How well do first-principles methods describe KLaTiO4 (P4/nmm)?

Band gap
- calculated, LDA: 2.38 eV
- calculated, r2SCAN+rVV10: 2.92 eV
- calculated, AM05+U: 3.15 eV
- calculated, B3LYP: 4.35 eV
- calculated, GGA-PBE: 2.40 eV
- calculated, GGA-PBEsol: 2.40 eV
- calculated, DD-r2SCANH with spin-orbit coupling: 5.10 eV
- calculated, r²SCAN: 2.90 eV
- calculated, G0W0 from r2SCAN: 4.71 eV
- calculated, revPBE: 2.37 eV
- calculated, SCAN: 2.93 eV
- calculated, TPSS: 2.51 eV
- calculated, AM05: 2.43 eV
- calculated, HSE06: 4.12 eV
- measured: 4.09 eV (powder)